Simulation summary

| Crystal | Space group | Case | Theory | Volume [Å³ per atom] | measured |
|---|---|---|---|---|---|
| TaPd2 | Immm | -1.5% uniaxial strain along [001] | GGA-PBEsol | 15.2 | unstrained TaPd2 (Immm): volume = 15.36 Å³/atom (diffraction) |
| Pb4Cd2Se3S3 | C2 | - | SevenNet-0 (machine-learned potential) | 26.4 | - |
| La4Ni3Ir | Pm | - | PET-OMat-S (machine-learned potential) | 27.5 | - |
| Mg2ZnN2 | C2/m | - | PET-OMat-S (machine-learned potential) | 13.6 | - |
| SnPb3Te4 | Pm-3m | - | GGA-PBEsol | 32.8 | - |
| magnesia | P42/mnm | - | optB88-vdW | 12.8 | MgO (Fm-3m): volume = 9.31 Å³/atom (296 K, diffraction) |
| PtPbAsO6 | P312 | - | MACE-MPA-0 (machine-learned potential) | 13.9 | - |
| SrAuAs | P-6m2 | - | r²SCAN | 24.8 | - |
| η-Ti3N2 | R-3m | P = 10 GPa | HSE12 | 10.5 | - |
| Pb5S3Se2 | R-3m | uniaxial strain ε = -4.5% along [0001] | r2SCAN+rVV10 | 26.9 | - |
| Al3NPAs | Imm2 | -1% (001) biaxial strain | r²SCAN | 16.9 | - |
| Zr3Te2Se | R32 | - | HISS | 22.4 | - |
| Na3TeH | Pm-3m | - | GGA-PBEsol | 20.7 | - |
| ZrNbAs | I4/mmm | - | r2SCAN+SOC | 18.5 | - |
| BaIrRhB2 | F222 | - | r²SCAN | 17.6 | - |
| Pt7In | Fm-3m | - | vdW-DF-C09 | 15.6 | - |
| Cd2SrS3 | Immm | - | r2SCAN+rVV10 | 22.3 | - |
| AuCu I | - | uniaxial strain ε = +2% along [100] | GGA-PBEsol | 14.2 | unstrained AuCu (P4/mmm): volume = 14.39 Å³/atom (diffraction) |
| Sc6SbAs2Se3 | C2/m | - | HISS+SOC | 21.0 | - |
| InSb3SeTe5 | R3m | - | r2SCAN+D3(BJ)-ATM | 31.6 | - |
| AgAu2AsS4 | I-42m | - | PET-OMAD-S (machine-learned potential) | 21.7 | - |
| m-lanthanum orthoniobate | - | -1.2% (001) biaxial strain | r²SCAN | 13.8 | unstrained LaNbO4 (C2/c): volume = 13.95 Å³/atom (diffraction) |
| BaCuAs2 | Cmcm | -0.5% (001) biaxial strain | PET-MAD-S 1.6 (machine-learned potential) | 22.5 | - |
| Al4SiGe3P4 | Cm | - | GGA-PBEsol | 21.1 | - |